Simulation summary

When Mg3Se2Te (Imm2, No. 44) is calculated with AM05, the transverse speed of sound in a polycrystal is 2.049 km/s and the elastic Debye temperature is 223.9 K. When Ag2CdVTe4 (I-42m, No. 121) is calculated with r2SCAN meta-GGA, the density of states within about 0.2 eV of the Fermi level is 0.410 states/eV per atom, the spin polarisation near the Fermi level is 79.79 % and the largest spin moment on one atom is 1.638 μB. When CoNiCuAl3 (P3m1, No. 156) is calculated with EAM (force field), the lowest optical phonon at the zone centre (negative if imaginary) is 92.14 cm⁻¹. When WC-type NbN (-3% (10-10) biaxial strain) is calculated with r2SCAN meta-GGA, the volume is 10.4 Å³/atom. Experiment gives unstrained NbN (P-6m2) a volume of 10.44 Å³/atom (diffraction). When YOBr (R-3m) is calculated with HSE06+D3, the density is 4.850 g/cm³, the mean distance to the nearest neighbour is 2.478 Å, the lattice constant a is 3.812 Å, the lattice constant c is 30.16 Å and the mean distance from the Br site to its 3 nearest neighbours is 2.918 Å. We ran r2SCAN meta-GGA on CdSiBi2 (I-42d, No. 122) (-1% strain applied along the [100] axis) and found that its energy relative to the unstrained cell is 0.360 meV/atom and its uniaxial stress, positive in tension is -0.339 GPa. We ran LDA+U on K2InCoO4 (Cm, No. 8) and found that its net magnetic moment is 0.00 μB/atom. When NaTl2NbSe4 (I-42m, No. 121) is calculated with PBEsol+DMFT, the largest lasting moment of a d shell in the paramagnet is 0.000 μB and the largest instantaneous moment of a d shell is 1.671 μB. We ran WC on Ca3Zn2Ga (P4/mmm, No. 123) and found that its elastic constant C33 is 67.18 GPa, its elastic constant C44 is 44.02 GPa, its Poisson's ratio (Hill average) is 0.226, its longitudinal speed of sound in a polycrystal is 4.541 km/s, its transverse speed of sound in a polycrystal is 2.703 km/s and its elastic Debye temperature is 311.1 K. We ran r2SCAN meta-GGA on C15 Laves phase TaV2 (-3% strain applied along the [110] axis) and found that its lowest optical phonon at the zone centre (negative if imaginary) is 156.2 cm⁻¹. We ran PET-OMAD-S (machine-learned potential) on CaAg (Cmcm, No. 63) (remark: without LO-TO splitting) and found that its highest zone-center phonon frequency is 190 cm-1. We ran DFT-LDA on hexagonal MgB2 and found that its volume is 9.2 Å³/atom. When MgB2 (P6/mmm) is measured, the volume is 9.68 Å³/atom (diffraction). We ran revTPSS on Mg3PdAl3Ge2 (P-62m) and found that its density of states within about 0.2 eV of the Fermi level is 0.188 states/eV per atom. When Ti2AuAg3 (P4mm) is calculated with DFT (PBEsol), the net magnetic moment is 0.13 μB/atom. We ran PET-MAD-S 1.6 (machine-learned potential) on CaV2O6 (C2/m, No. 12) (-4.5% biaxial strain in (001), no Poisson relaxation) and found that its energy relative to the unstrained cell is 20.68 meV/atom and its mean in-plane stress, positive in tension is -5.494 GPa. We ran r2SCAN meta-GGA on TiNbP2 (P-3m1, No. 164) (same cell size and shape as TiWP2) (remark: doubtful) and found that its resistivity times mean free path, ρλ (mean over directions) is 12.60 10⁻¹⁶ Ω m². We ran M08-SO on Al2SnSe (I-42d) (+3% biaxial strain in the (110) plane) and found that its calculated smallest direct gap is 3.047 eV. We ran DFT (PBEsol) on C40 TiSi2 (P6222) and found that its formation energy is -0.66 eV/atom. In experiments on TiSi2 (Fddd), the formation enthalpy is -160 kJ/mol (mass spectrometry). When NbP (Pnma, No. 62) is calculated with DFT (PBEsol), the phonon-limited resistivity at 300 K is 53.6 μΩ cm. Measurements on NbP (non-centrosymmetric tetragonal, I41md) find a resistivity of 33 μΩ cm (single crystal, 300 K, electrical transport). When Ni5Si (Cmmm, No. 65) is calculated with MACE-MPA-0 (machine-learned potential) (remark: without LO-TO splitting), the highest zone-center phonon frequency is 286 cm-1. When Ti3CuN (P63/mmc, No. 194) is calculated with MS2, the volume is 13.2 Å³/atom. We ran DFT (PBEsol) on TaNbW2 (Fm-3m, No. 225) and found that its bulk modulus is 258 GPa. We ran r2SCAN meta-GGA on SnSiGe2 (Pmm2) (at 1.5 GPa) and found that its longest distance from Si to its first shell of neighbours is 2.560 Å and its change in volume is -2.106 %. When Fe2SnSi (Immm, No. 71) is calculated with AM05, the volume is 12.4 Å³/atom. We ran r2SCAN meta-GGA on InGaAsBi (I212121, No. 24) and found that its calculated band gap is 0.00 eV. When BaCdOSe (P63mc, No. 186) is calculated with MS1, the formation energy is -1.76 eV/atom. We ran PET-OMat-S (machine-learned potential) on Ga2Al5As2Sb5 (R3m, No. 160) and found that its formation energy is -0.21 eV/atom. When Cs2SbOCl5 (I4mm, No. 107) is calculated with HSE06 hybrid DFT, the calculated band gap is 2.89 eV. We ran DFT (PBEsol) on W4Nb3 (R3m) and found that its volume is 16.3 Å³/atom. When V6Nb (R-3, No. 148) is calculated with BEEF-vdW, the volume is 14.2 Å³/atom. We ran PET-OMAD-S (machine-learned potential) on IrAgCu2 (Pmm2) and found that its shear modulus (Hill average) is 52.58 GPa, its Young's modulus (Hill average) is 144.1 GPa, its Poisson's ratio (Hill average) is 0.370, its longitudinal speed of sound in a polycrystal is 4.410 km/s, its transverse speed of sound in a polycrystal is 2.003 km/s and its elastic Debye temperature is 282.1 K. When YAu3Ge (P4mm, No. 99) is calculated with AM05, the volume is 19.7 Å³/atom.